NbO2(ClO2) in P2_1/m | r²SCAN+rVV10 (remark: without LO-TO splitting) | highest zone-center phonon 933 cm⁻¹
ScInBr6 in R3 | DD-RSH-CAM with spin-orbit coupling | calculated band gap 4.94 eV
K2PtP2 in Cmcm | an optimally tuned hybrid with spin-orbit coupling | calculated band gap 1.20 eV
NaScTi2O6 in Pmc2_1 | HSE | static dielectric constant 54.0
MgPd2Sn in Fm-3m | phonons alone in r²SCAN, at 300 K | mean free path of electrons at 300 K in r2SCAN 10.8 nm
Pb2PdMo2Se4 in P-3m1 | r²SCAN+rVV10 | volume 22.3 Å³ per atom
Ag3Hg2Ga3Se8 in P2 | HSE | calculated least direct gap 1.51 eV
MgAuBi in F-43m | r²SCAN | phonon-limited resistivity at 300 K along the best direction in r2SCAN 15.91 μΩ cm | ratio of the highest to the lowest resistivity by direction in r2SCAN 1 | phonon-limited resistivity at 77 K by Ziman's formula in r2SCAN 3.38 μΩ cm | rise of the phonon-limited resistivity with temperature at 300 K in r2SCAN 0.34 % per K | Drude lifetime of the electrons at 300 K in r2SCAN 17.9 fs | plasma energy in r2SCAN 4.15 eV
LiCaAcN2 in P3m1 | G0W0 from r²SCAN | least direct gap by G0W0 from r2SCAN 2.76 eV | excess of the least direct gap over the band gap by G0W0 from r2SCAN 0.00 eV
HgPO3Br in P2_1 | r²SCAN+rVV10 | volume 17.9 Å³ per atom
LiPtZnSb in F-43m | r²SCAN | magnetic moment 0.00 μB per atom
ordered W0.5Mo0.5Se2 in P-6m2 | HSE06+D3 | calculated least direct gap 1.93 eV | calculated band gap with spin-orbit coupling 1.36 eV | density 7.98 g/cm³ | energy above competing phases 52 meV/atom; vs measured: W0.5Mo0.5Se2 (monolayer, P63/mmc): optical gap = 1.57 eV (monolayer, 300 K, photoluminescence); W0.5Mo0.5Se2 (alloy, P63/mmc): smallest direct gap = 1.6 eV (80 K, reflectance)
Rb2BiPaO6 in Fm-3m | r²SCAN+rVV10 | volume 15.7 Å³ per atom
NaCu2S2 in P-3m1 | GGA-PBEsol | logarithmic mean energy of the phonons that couple 13.8 meV | product of λ and the phonons' mean square energy 112 meV²
NaNbS2 in R3m | HSE | calculated band gap 1.15 eV
lithium magnesium borate (LiMgBO3) in P6_3/m | r²SCAN | formation energy -2.70 eV per atom
PrAgAs2 in Pnma | r²SCAN (remark: 4f levels left out) | calculated band gap 0.00 eV
niobium oxydiiodide (NbOI2) in C2 | r²SCAN+rVV10 | density 5.55 g/cm³ | energy above competing phases -34 meV/atom | cohesive energy 4.60 eV/atom
potassium metagallate (KGaO2) in Ima2 | r²SCAN (remark: without LO-TO splitting) | highest zone-center phonon 823 cm⁻¹
perovskite potassium trifluoronickelate | derived from harmonic phonons (r²SCAN+U, with PBE+U's Born charges) | harmonic heat capacity per volume at 298 K by r2SCAN+U 2.82 MJ/(m³·K)
chalcopyrite cadmium silicon diarsenide | r²SCAN+rVV10 | density 5.09 g/cm³ | energy above competing phases -48 meV/atom | cohesive energy 3.26 eV/atom; vs measured: density = 5.12 g/cm³ (chalcopyrite, X-ray density, X-ray diffraction)
Na4Ti11O24 in Cmcm | r²SCAN | static dielectric constant 43.8
InTeCl in Pnnm | r²SCAN | electron effective mass 0.26 electron masses
AlB2-type zirconium boride | PBEsol, quasi-harmonic to first order | mean linear thermal expansion at 300 K by PBEsol 4.9 10⁻⁶/K | mean linear thermal expansion from 300 to 1000 K by PBEsol 6.6 10⁻⁶/K | mean Grüneisen parameter at 300 K by PBEsol 1.35 | thermal pressure coefficient at 300 K by PBEsol 3.56 MPa/K; vs measured: linear thermal expansion coefficient = 6.8 10⁻⁶/K (AlB2 type)